Calculated properties

According to rev-vdW-DF2, tetragonal FeTe [P4/nmm, #129] has a spin contribution to the Fe magnetic moment of 2.06 μ_B. Experimentally, it has an ordered moment of 2 μB (for Fe).

According to vdW-DF2, L10 FePt has a spin contribution to the Fe magnetic moment of 3.01 μ_B and a spin contribution to the Pt magnetic moment of 0.40 μ_B. When it is measured, the ordered moment is 2.8 μB (for Fe, by neutron diffraction, on a bulk sample).

According to revPBE+D3, berthierite (FeSb2S4) (remark: D3 may have made this false) has a spin contribution to the Fe magnetic moment of 2.91 μ_B.

At the vdW-DF-cx level, ferberite (FeWO4) shows a spin contribution to the Fe magnetic moment of 3.26 μ_B. In the lab, it shows an ordered moment of 4.75 μB (for Fe, 30 K, neutron powder diffraction).

According to r2SCAN0, RbFeMo2O8 [P-3m1, #164] has a spin contribution to the Fe magnetic moment of 4.16 μ_B. When RbFeMo2O8 (P-3) is measured, the ordered moment is 3.9 μB (for Fe).

According to RPBE, chalcopyrite CuFeS2 has a spin contribution to the Fe magnetic moment of 3.10 μ_B. Measurements on it find an ordered moment of 3.85 μB (chalcopyrite, tetragonal, for Fe, powder neutron diffraction).

According to r2SCAN+rVV10, Fe2P [P-62m] has a spin contribution to the Fe magnetic moment of 2.44 μ_B. Experimentally, it has an ordered moment of 0.92 μB (single crystal, for Fe, 77 K, polarized neutron diffraction at liquid-nitrogen temperature).

At the AM05 level, Fe3Si [Fm-3m, #225] shows a spin contribution to the Fe magnetic moment of 2.47 μ_B. In the lab, it shows an ordered moment of 1.35 μB (DO3 ordered, for Fe, polarized neutron diffraction).

According to LDA, DyFeO3 orthoferrite (remark: 4f moments left out) has a spin contribution to the Fe magnetic moment of 0.80 μ_B.

At the vdW-DF-cx level, Fe2Ge3 [P-4c2, #116] shows a spin contribution to the Fe magnetic moment of 0.00 μ_B.

According to LAK, orthoferrite SmFeO3 [Pnma, #62] (remark: 4f moments left out) has a spin contribution to the Fe magnetic moment of 3.90 μ_B. When it is measured, the ordered moment is 3.692 μB (single crystal, for Fe, single-crystal neutron diffraction at 300 K).

According to RPBE, La4FeSb2S10 [Pbcm, #57] has a spin contribution to the Fe magnetic moment of 3.09 μ_B.

According to revTPSS, calcite-type FeCO3 has a spin contribution to the Fe magnetic moment of 3.35 μ_B. Experimentally, FeCO3 (R-3c) has an ordered moment of 5 μB (calcite type, for Fe, neutron diffraction).

According to vdW-DF-cx, cubanite (CuFe2S3) [Pnma] has a spin contribution to the Fe magnetic moment of 2.55 μ_B. Measurements on CuFe2S3 (Pnma) find an ordered moment of 3.2 μB (orthorhombic cubanite, single crystal, for Fe, neutron diffraction).

At the r2SCANh level, awaruite (FeNi3) shows a spin contribution to the Fe magnetic moment of 3.45 μ_B and a spin contribution to the Ni magnetic moment of 0.96 μ_B. In the lab, FeNi3 (Pm-3m) shows an ordered moment of 2.97 μB (for Fe, neutron diffraction) and an ordered moment of 0.62 μB (Cu3Au type, for Ni, ordered, neutron diffraction).

At the BLYP level, marcasite-type FeSe2 [Pnnm, #58] shows a spin contribution to the Fe magnetic moment of 0.00 μ_B.

According to AM05, B20 FeGe [P213] has a spin contribution to the Fe magnetic moment of 1.08 μ_B. When it is measured, the ordered moment is 1 μB (cubic B20, for Fe, quoted from earlier work).

At the LDA level, BaFe12O19 [P6_3/mmc, #194] shows a spin contribution to the Fe magnetic moment of 2.88 μ_B and a spin contribution to the O magnetic moment of 0.07 μ_B. Experiment gives BaFe12O19 (P63/mmc) an ordered moment of 4.27 μB (single crystal, for Fe, 4 K, single-crystal neutron diffraction).

According to HSE06+D3, orthorhombic FeSi2 has a spin contribution to the Fe magnetic moment of 0.00 μ_B.

At the r2SCAN+rVV10 level, Fe3P [I-4] shows a spin contribution to the Fe magnetic moment of 2.64 μ_B. Experimentally, Fe3P (I-4) has an ordered moment of 1.25 μB (Fe3P type, for Fe, Fe(III) site, neutron diffraction).

According to BLYP, schafarzikite (FeSb2O4) has a spin contribution to the Fe magnetic moment of 3.37 μ_B. As measured, it has an ordered moment of 3.8 μB (for Fe, 4.2 K).

According to BLYP, LiFePO4 [Pnma, #62] has a spin contribution to the Fe magnetic moment of 3.31 μ_B. In the lab, it shows an ordered moment of 3.93 μB (olivine, single crystal, for Fe, 10 K, single-crystal neutron diffraction).

According to revPBE, filled skutterudite PrFe4P12 (remark: 4f moments left out) has a spin contribution to the Fe magnetic moment of 0.00 μ_B.

According to vdW-DF3-opt2, Fe4O5 [Cmcm, #63] has a spin contribution to the Fe magnetic moment of 3.37 μ_B and a spin contribution to the O magnetic moment of 0.07 μ_B.

At the RPBE level, CaFeSi2O6 hedenbergite shows a spin contribution to the Fe magnetic moment of 3.43 μ_B.

According to vdW-DF-cx, Fe3Al2Si3O12 [Ia-3d, #230] has a spin contribution to the Fe magnetic moment of 3.45 μ_B.

At the PBEsol level, rhombohedral BiFeO3 [R3c, #161] shows a spin contribution to the Fe magnetic moment of 3.39 μ_B. When BiFeO3 (R3c) is measured, the ordered moment is 3.7 μB (perovskite, for Fe, neutron diffraction).

At the BEEF-vdW level, orthorhombic NdFeO3 (remark: 4f moments left out) shows a spin contribution to the Fe magnetic moment of 3.64 μ_B. In the lab, it shows an ordered moment of 4.57 μB (for Fe, 43 K, neutron powder diffraction).

According to r2SCAN+U, spinel CdFe2O4 [Fd-3m, #227] has a spin contribution to the Fe magnetic moment of 4.02 μ_B.

At the vdW-DF-cx level, Fe2As [P4/nmm, #129] shows a spin contribution to the Fe magnetic moment of 2.07 μ_B. Experimentally, it has an ordered moment of 2.05 μB (Cu2Sb type, for Fe, site M(II)).

At the revPBE level, Pb4FeSb6S14 [P2_1/c, #14] (remark: it relaxed far from the starting structure) shows a spin contribution to the Fe magnetic moment of 3.28 μ_B.

According to revPBE, PbFeO(BO3) [Pnma, #62] has a spin contribution to the Fe magnetic moment of 3.59 μ_B.